Simulation summary

Pb2MnO4 [P-421c] | optB86b-vdW (remark: in its own antiferromagnetic order) | net magnetic moment μ: 0.0 Bohr magnetons per atom
MnP-type IrSi [Pnma] | PBE0 | net magnetic moment μ: 0.0 Bohr magnetons per atom
D022 VPt3 [I4/mmm] | AM05 | net magnetic moment μ: 0.0 Bohr magnetons per atom; vs experiment: saturation moment per atom 0.025 μB (4.2 K, high-field magnetization to 150 kOe)
orthorhombic TiPd martensite | vdW-DF2 | net magnetic moment μ: 0.0 Bohr magnetons per atom
delafossite CuFeO2 [R-3m] | PBE+U (remark: in its own antiferromagnetic order) | net magnetic moment μ: 0.0 Bohr magnetons per atom; vs experiment: saturation moment per atom 1.25 μB (delafossite, rhombohedral, powder, in a saturating field, 8 K, pulsed-field magnetization)
TiAu2 [I4/mmm] | vdW-DF-cx (remark: in its own antiferromagnetic order) | net magnetic moment μ: 0.0 Bohr magnetons per atom
CeS [Fm-3m] | AM05 | net magnetic moment μ: 0.0 Bohr magnetons per atom
tetragonal KO2 | HSEsol (remark: in its own antiferromagnetic order) | net magnetic moment μ: 0.0 Bohr magnetons per atom
NiCO3 [R-3c] | B3LYP (remark: in its own antiferromagnetic order) | net magnetic moment μ: 0.0 Bohr magnetons per atom
spinel CdFe2O4 | vdW-DF-cx (remark: in its own antiferromagnetic order) | net magnetic moment μ: 0.0 Bohr magnetons per atom
half-Heusler MnIrSn | rVV10 (remark: in its own antiferromagnetic order) | net magnetic moment μ: 0.0 Bohr magnetons per atom
USi2 [I41/amd] | r2SCAN (remark: in its own antiferromagnetic order) | net magnetic moment μ: 0.0 Bohr magnetons per atom
GdC2 [I4/mmm] | vdW-DF2 (remark: in its own antiferromagnetic order) | net magnetic moment μ: 0.0 Bohr magnetons per atom
C15 YFe2 | BLYP | net magnetic moment μ: 1.1 Bohr magnetons per atom; vs experiment: saturation moment per atom 0.97 μB
Pd2Si [P-62m] | PBE | net magnetic moment μ: 0.0 Bohr magnetons per atom
Fe2Mo3O8 [P63mc] | r2SCAN | net magnetic moment μ: 0.0 Bohr magnetons per atom
cubic Laves phase GdRh2 | LDA | net magnetic moment μ: 2.3 Bohr magnetons per atom; vs experiment: saturation moment per atom 2.27 μB (cubic Laves)
YCrO4 [I41/amd] | r²SCAN+D4 | net magnetic moment μ: 0.2 Bohr magnetons per atom
half-Heusler MnPtSn [F-43m] | MS2 | net magnetic moment μ: 1.3 Bohr magnetons per atom; vs experiment: saturation moment per atom 1.17 μB (C1b)
inverse spinel CuFe2O4 [Imma] | PBE0 | net magnetic moment μ: 0.1 Bohr magnetons per atom; vs experiment: CuFe2O4 (spinel, Fd-3m): saturation moment per atom 0.186 μB (from saturation magnetisation)
YbB6 [Pm-3m] | optB86b-vdW | net magnetic moment μ: 0.0 Bohr magnetons per atom
Co2B [I4/mcm] | PBEsol | net magnetic moment μ: 0.6 Bohr magnetons per atom; vs experiment: net moment 0.54 μB/atom (at a low temperature, by magnetometry, on a single crystal)
alpha-MnMoO4 | r²SCAN+D3 (remark: D3 may have made this false; in its own antiferromagnetic order) | net magnetic moment μ: 0.0 Bohr magnetons per atom
CoTa2O6 [P42/mnm] | revPBE (remark: in its own antiferromagnetic order) | net magnetic moment μ: 0.0 Bohr magnetons per atom